First-principles data

| formula | space group | case | measured | functional | result |
|---|---|---|---|---|---|
| La2MgSnO6 | P21/c | - | - | PBE0 | volume 12.9 Å³/atom |
| Sc2Ni2In | P4/mbm | - | - | linear response in r2SCAN | electron-phonon coupling λ 0.28 |
| Mn7F16 | R-3 | - | - | r2SCAN+U | density 3.64 g/cm³; energy above competing phases 30 meV/atom |
| TiNiSb | F-43m | - | - | r²SCAN | shear modulus 66 GPa; Young's modulus 169 GPa |
| SrGa2Se2S2 | Cccm | - | - | r2SCAN+rVV10 | volume 25.1 Å³/atom |
| Ba2MgWO6 | Fm-3m | - | volume 13.35 Å³/atom (diffraction) | a learned potential, at 300 K with vibrations, on a structure that the potential relaxed and DFT didn't | volume at 300 K with vibrations by a learned potential 13.29 Å³ per atom |
| Mo2Be | I4/mcm | (312) face | - | r²SCAN | work function 4.51 eV |
| Bi2TiO5 | Cmc21 | - | - | r²SCAN | theoretical Kane energy of the transition across the least direct gap 1.18 eV |